Calculated properties

Ba3GeO in Pm-3m was studied in r2SCAN+rVV10, where its volume equals 30.5 Å³ per atom.

Within r2SCAN meta-GGA, CaAu2Zn3 in P6/mmm is found to have a volume of 18.3 Å³ per atom.

Within DFT (PBEsol), Th2GeP in R-3m is found to have a volume of 25.9 Å³ per atom.

Within r2SCAN meta-GGA, gamma-AgI is found to have a volume of 35.5 Å³ per atom. Measurements on AgI (F-43m) find a volume of 34.31 Å³/atom (diffraction).